Relaxed structures from a DFT study of Co on Ga's site in GaSb (F-43m)

They can include metastable forms and reference structures, such as a clean host or a free molecule. Learned potentials proposed many of the starting structures, and made any amorphous part.

A periodic cell (CoGa26Sb27, charge -2, net moment 2 μB), relaxed in DD-RSH-CAM:
54
Lattice="9.157 0 -9.157 0 9.157 -9.157 9.157 9.157 0" pbc="T T T"
Ga 12.195 12.182 -18.265
Ga 15.297 15.294 -18.242
Sb 16.855 16.88 -16.862
Sb 10.665 10.642 -16.805
Sb 13.734 13.736 -16.799
Ga 12.2 9.181 -15.271
Ga 9.206 12.182 -15.275
Ga 12.215 15.244 -15.255
Ga 18.239 15.296 -15.301
Ga 15.285 18.258 -15.289
Ga 15.249 12.215 -15.249
Sb 10.675 7.617 -13.756
Sb 7.621 10.688 -13.755
Sb 13.734 10.663 -13.737
Sb 10.671 13.735 -13.736
Sb 16.798 13.735 -13.734
Sb 13.736 16.786 -13.735
Ga 12.199 6.109 -12.198
Ga 9.157 9.156 -12.225
Ga 15.275 9.193 -12.193
Ga 6.118 12.21 -12.195
Ga 12.221 12.214 -12.221
Ga 18.258 12.174 -12.189
Ga 15.257 15.245 -12.214
Ga 9.231 15.295 -12.172
Ga 12.183 18.257 -12.184
Sb 10.685 4.546 -10.69
Sb 7.633 7.624 -10.681
Sb 13.755 7.621 -10.679
Sb 4.559 10.687 -10.691
Sb 10.684 10.688 -10.685
Sb 13.736 13.735 -10.672
Sb 7.63 13.771 -10.685
Sb 16.824 10.622 -10.644
Sb 10.614 16.878 -10.613
Ga 9.158 6.07 -9.156
Ga 6.09 9.155 -9.156
Ga 12.225 9.154 -9.156
Ga 9.156 12.23 -9.156
Ga 15.281 12.175 -9.211
Ga 12.172 15.294 -9.227
Co 9.176 0.08 -9.141
Sb 7.624 4.547 -7.627
Sb 4.56 7.618 -7.636
Sb 10.68 7.623 -7.633
Sb 7.629 10.687 -7.628
Sb 13.751 10.691 -7.623
Sb 10.682 13.77 -7.629
Ga 6.117 6.109 -6.112
Ga 9.157 9.154 -6.086
Ga 12.197 12.213 -6.115
Sb 4.579 4.581 -4.577
Sb 7.635 7.621 -4.555
Sb 10.69 10.691 -4.56

A periodic cell (CoGa26Sb27, charge +2), relaxed in DD-RSH-CAM:
54
Lattice="9.157 0 -9.157 0 9.157 -9.157 9.157 9.157 0" pbc="T T T"
Sb 10.592 10.553 -16.852
Sb 13.693 13.679 -16.802
Sb 16.728 16.814 -16.745
Ga 12.181 9.209 -15.276
Ga 9.161 12.172 -15.297
Ga 9.138 6.136 -15.244
Sb 10.678 7.629 -13.725
Sb 7.617 10.684 -13.717
Sb 13.718 10.693 -13.736
Sb 10.662 13.703 -13.743
Sb 16.775 13.679 -13.713
Sb 13.722 16.729 -13.733
Ga 12.211 6.118 -12.212
Ga 9.143 9.164 -12.209
Ga 15.262 9.193 -12.228
Ga 12.194 12.223 -12.201
Ga 15.261 15.241 -12.195
Sb 10.666 16.855 -10.777
Sb 10.684 4.556 -10.686
Sb 7.622 7.606 -10.689
Sb 13.738 7.625 -10.69
Sb 16.872 10.527 -10.655
Sb 4.586 10.679 -10.694
Sb 10.671 10.671 -10.683
Sb 13.728 13.701 -10.658
Sb 7.63 13.759 -10.667
Ga 9.155 6.101 -9.171
Ga 3.014 6.173 -9.156
Ga 6.102 9.158 -9.176
Ga 12.207 9.161 -9.169
Ga 2.999 12.152 -9.157
Ga 9.151 12.223 -9.168
Co 9.141 18.126 -9.159
Ga 6.158 3.003 -9.141
Ga 15.246 6.128 -9.134
Sb 7.628 10.667 -7.651
Sb 10.645 13.765 -7.651
Sb 7.64 4.562 -7.636
Sb 4.566 7.646 -7.634
Sb 10.684 7.607 -7.648
Sb 13.719 10.669 -7.635
Ga 6.055 0.034 -6.051
Ga 3.052 3.112 -6.148
Ga 6.085 6.112 -6.13
Ga 12.191 6.087 -6.122
Ga 9.163 9.159 -6.133
Ga 6.106 12.211 -6.131
Sb 4.575 4.575 -4.586
Sb 7.61 7.633 -4.622
Sb 10.698 10.691 -4.643
Ga 3.085 0.057 -3.113
Ga 9.129 6.131 -3.086
Ga 0.03 3.01 -3.039
Ga 6.11 3.095 -3.04

A periodic cell (CoGa26Sb27, charge -4), relaxed in DD-RSH-CAM with forces of up to 0.14 eV/Å left:
54
Lattice="9.157 0 -9.157 0 9.157 -9.157 9.157 9.157 0" pbc="T T T"
Ga 12.193 12.223 -18.271
Ga 15.291 15.287 -18.263
Sb 16.886 16.842 -16.876
Sb 10.667 10.678 -16.809
Sb 13.742 13.755 -16.783
Ga 12.179 9.195 -15.268
Ga 18.242 15.262 -15.271
Ga 15.316 18.263 -15.325
Ga 15.228 12.204 -15.244
Sb 10.682 7.632 -13.754
Sb 7.627 10.7 -13.763
Sb 10.685 13.738 -13.752
Sb 13.736 10.66 -13.716
Sb 16.782 13.728 -13.709
Sb 13.757 16.807 -13.748
Ga 12.193 6.098 -12.209
Ga 9.156 9.166 -12.235
Ga 15.294 9.197 -12.175
Ga 18.241 12.146 -12.17
Ga 12.213 12.207 -12.222
Ga 9.189 15.264 -12.21
Ga 15.25 15.257 -12.203
Ga 12.175 18.247 -12.186
Sb 10.677 4.562 -10.693
Sb 13.77 7.621 -10.691
Sb 7.629 7.676 -10.676
Sb 4.539 10.693 -10.681
Sb 10.697 10.701 -10.682
Sb 13.739 13.735 -10.657
Sb 7.623 13.751 -10.69
Sb 10.604 16.828 -10.652
Sb 16.884 10.564 -10.594
Ga 9.142 6.088 -9.174
Ga 12.23 9.142 -9.181
Ga 15.303 12.144 -9.224
Ga 9.155 12.221 -9.159
Ga 12.17 15.28 -9.202
Co 0.118 9.183 -9.102
Ga 6.08 9.177 -9.147
Sb 7.608 4.575 -7.638
Sb 4.542 7.65 -7.627
Sb 10.685 7.651 -7.64
Sb 7.627 10.72 -7.608
Sb 13.767 10.684 -7.632
Sb 10.694 13.758 -7.603
Ga 9.179 3.06 -6.134
Ga 6.087 6.108 -6.115
Ga 12.21 6.12 -6.112
Ga 9.143 9.148 -6.099
Ga 12.198 12.173 -6.109
Sb 4.573 4.582 -4.575
Sb 7.623 7.63 -4.555
Sb 10.684 10.681 -4.544
Ga 6.09 3.047 -3.051

A periodic cell (CoGa26Sb27, charge -3, net moment 1 μB), relaxed in DD-RSH-CAM:
54
Lattice="9.157 0 -9.157 0 9.157 -9.157 9.157 9.157 0" pbc="T T T"
Ga 12.182 12.181 -18.26
Ga 15.294 15.288 -18.232
Sb 16.856 16.864 -16.851
Sb 10.654 10.638 -16.809
Sb 13.727 13.729 -16.794
Ga 12.188 9.189 -15.271
Ga 9.201 12.179 -15.28
Ga 12.207 15.246 -15.254
Ga 18.237 15.287 -15.29
Ga 15.288 18.249 -15.288
Ga 15.237 12.202 -15.246
Sb 10.684 7.62 -13.759
Sb 7.621 10.688 -13.752
Sb 13.733 10.655 -13.728
Sb 10.668 13.727 -13.735
Sb 16.794 13.733 -13.731
Sb 13.731 16.795 -13.73
Ga 12.199 6.102 -12.196
Ga 9.158 9.151 -12.228
Ga 15.274 9.183 -12.189
Ga 6.119 12.212 -12.188
Ga 12.215 12.2 -12.224
Ga 18.255 12.177 -12.186
Ga 15.253 15.248 -12.208
Ga 9.233 15.288 -12.167
Ga 12.176 18.25 -12.171
Sb 10.688 4.551 -10.682
Sb 7.631 7.643 -10.673
Sb 13.772 7.613 -10.676
Sb 16.809 10.639 -10.654
Sb 4.555 10.69 -10.682
Sb 10.688 10.69 -10.678
Sb 13.729 13.732 -10.668
Sb 7.634 13.778 -10.672
Sb 10.614 16.863 -10.603
Co 9.153 0.077 -9.152
Ga 9.149 6.071 -9.156
Ga 12.226 9.139 -9.165
Ga 9.152 12.22 -9.154
Ga 15.277 12.175 -9.207
Ga 12.175 15.287 -9.222
Ga 6.078 9.152 -9.144
Sb 7.623 4.55 -7.618
Sb 4.547 7.621 -7.617
Sb 10.683 7.631 -7.625
Sb 7.628 10.693 -7.616
Sb 13.756 10.682 -7.62
Sb 10.682 13.775 -7.623
Ga 6.114 6.104 -6.105
Ga 9.144 9.14 -6.08
Ga 12.194 12.201 -6.111
Sb 4.583 4.581 -4.569
Sb 7.633 7.615 -4.532
Sb 10.687 10.682 -4.548

A periodic cell (CoGa26Sb27, charge +2, net moment 2 μB), relaxed in DD-RSH-CAM:
54
Lattice="9.157 0 -9.157 0 9.157 -9.157 9.157 9.157 0" pbc="T T T"
Ga 12.191 12.195 -18.301
Sb 10.671 10.634 -16.8
Sb 13.727 13.708 -16.797
Sb 16.75 16.773 -16.753
Ga 12.204 9.202 -15.265
Ga 9.174 12.193 -15.28
Ga 9.158 6.136 -15.249
Sb 10.688 7.637 -13.728
Sb 7.63 10.685 -13.728
Sb 13.732 10.681 -13.736
Sb 10.671 13.711 -13.742
Sb 16.798 13.71 -13.727
Sb 13.736 16.76 -13.734
Ga 6.115 6.102 -12.196
Ga 12.207 6.125 -12.203
Ga 9.151 9.172 -12.207
Ga 15.257 9.192 -12.214
Ga 12.199 12.221 -12.2
Sb 10.689 4.561 -10.679
Sb 7.636 7.617 -10.677
Sb 13.734 7.632 -10.682
Sb 16.783 10.647 -10.691
Sb 4.584 10.684 -10.684
Sb 10.676 10.676 -10.675
Sb 13.741 13.709 -10.673
Sb 7.634 13.751 -10.677
Sb 10.715 16.773 -10.727
Ga 3.057 6.137 -9.15
Ga 9.158 6.101 -9.157
Ga 6.105 9.171 -9.164
Ga 12.208 9.169 -9.152
Ga 9.155 12.236 -9.158
Co 9.15 18.264 -9.162
Ga 6.123 3.042 -9.143
Ga 15.256 6.131 -9.147
Sb 7.637 4.561 -7.623
Sb 4.582 7.637 -7.624
Sb 10.681 7.614 -7.633
Sb 7.636 10.676 -7.638
Sb 13.727 10.677 -7.624
Sb 10.675 13.749 -7.635
Ga 6.094 0.019 -6.082
Ga 3.049 3.086 -6.107
Ga 6.109 6.123 -6.109
Ga 12.204 6.101 -6.11
Ga 9.161 9.169 -6.109
Ga 6.114 12.221 -6.112
Sb 4.579 4.584 -4.578
Sb 7.628 7.632 -4.582
Sb 10.687 10.678 -4.59
Ga 3.072 0.021 -3.065
Ga 9.163 6.129 -3.061
Ga 0.009 3.042 -3.034
Ga 6.111 3.086 -3.047

A periodic cell (CoGa26Sb27), relaxed in DD-RSH-CAM:
54
Lattice="9.157 0 -9.157 0 9.157 -9.157 9.157 9.157 0" pbc="T T T"
Ga 12.194 12.189 -18.258
Sb 10.634 10.596 -16.827
Sb 13.727 13.75 -16.788
Sb 16.86 16.795 -16.849
Ga 9.151 6.129 -15.261
Ga 12.209 9.202 -15.262
Ga 9.216 12.194 -15.27
Ga 15.257 12.226 -15.261
Sb 10.705 7.632 -13.735
Sb 7.658 10.686 -13.73
Sb 13.731 10.698 -13.737
Sb 16.781 13.749 -13.73
Sb 10.688 13.751 -13.74
Sb 13.735 16.822 -13.735
Ga 6.101 6.132 -12.208
Ga 12.201 6.088 -12.197
Ga 9.17 9.145 -12.203
Ga 15.257 9.203 -12.213
Ga 6.111 12.208 -12.201
Ga 12.212 12.227 -12.209
Ga 18.257 12.196 -12.197
Sb 10.684 4.529 -10.683
Sb 7.645 7.623 -10.669
Sb 13.738 7.634 -10.702
Sb 4.582 10.684 -10.655
Sb 10.684 10.692 -10.682
Sb 7.628 13.748 -10.686
Sb 13.743 13.748 -10.681
Sb 16.831 10.597 -10.65
Sb 10.615 16.795 -10.617
Ga 3.045 6.133 -9.158
Ga 9.157 6.063 -9.156
Ga 12.203 9.143 -9.168
Ga 9.156 12.224 -9.157
Ga 15.281 12.191 -9.208
Co 9.154 18.296 -9.16
Ga 15.27 6.134 -9.149
Ga 6.111 9.145 -9.143
Sb 13.736 10.68 -7.659
Sb 7.632 4.53 -7.627
Sb 4.579 7.632 -7.609
Sb 10.667 7.622 -7.644
Sb 7.63 10.693 -7.63
Sb 10.687 13.742 -7.625
Ga 6.147 0.048 -6.14
Ga 6.117 6.087 -6.111
Ga 12.213 6.132 -6.103
Ga 9.144 9.145 -6.109
Ga 12.207 12.203 -6.108
Sb 4.578 4.563 -4.578
Sb 7.612 7.633 -4.575
Sb 10.654 10.683 -4.579
Ga 3.014 0.049 -3.011
Ga 9.167 6.13 -3.05

A periodic cell (CoGa26Sb27, net moment 2 μB), relaxed in DD-RSH-CAM:
54
Lattice="9.157 0 -9.157 0 9.157 -9.157 9.157 9.157 0" pbc="T T T"
Ga 12.196 12.2 -18.277
Ga 15.258 15.276 -18.294
Sb 10.663 10.652 -16.806
Sb 13.724 13.734 -16.792
Sb 16.78 16.766 -16.775
Ga 9.14 6.117 -15.254
Ga 12.202 9.197 -15.269
Ga 9.196 12.202 -15.274
Ga 15.254 12.225 -15.256
Sb 10.694 7.629 -13.742
Sb 7.645 10.686 -13.737
Sb 13.732 10.681 -13.737
Sb 10.681 13.735 -13.745
Sb 16.788 13.735 -13.726
Sb 13.735 16.81 -13.735
Ga 6.101 6.124 -12.21
Ga 12.208 6.104 -12.205
Ga 9.167 9.154 -12.21
Ga 15.266 9.199 -12.204
Ga 6.117 12.213 -12.197
Ga 12.215 12.225 -12.214
Ga 18.277 12.205 -12.196
Ga 9.178 15.275 -12.213
Sb 10.688 4.553 -10.687
Sb 7.64 7.627 -10.673
Sb 13.743 7.63 -10.692
Sb 4.577 10.686 -10.671
Sb 10.687 10.688 -10.685
Sb 16.802 10.657 -10.669
Sb 13.745 13.734 -10.679
Sb 7.635 13.752 -10.678
Sb 10.694 16.767 -10.69
Ga 3.058 6.117 -9.171
Ga 9.157 6.08 -9.156
Ga 12.212 9.155 -9.163
Ga 9.158 12.222 -9.156
Ga 15.275 12.203 -9.19
Co 9.152 18.277 -9.161
Ga 6.103 9.154 -9.148
Sb 7.627 4.554 -7.625
Sb 4.573 7.628 -7.618
Sb 10.673 7.627 -7.639
Sb 7.627 10.689 -7.627
Sb 13.739 10.685 -7.642
Sb 10.681 13.749 -7.631
Ga 6.12 0.015 -6.116
Ga 6.11 6.104 -6.104
Ga 12.213 6.123 -6.102
Ga 9.149 9.155 -6.101
Ga 12.201 12.211 -6.111
Sb 4.579 4.565 -4.577
Sb 7.622 7.631 -4.569
Sb 10.669 10.685 -4.574
Ga 3.039 0.015 -3.037
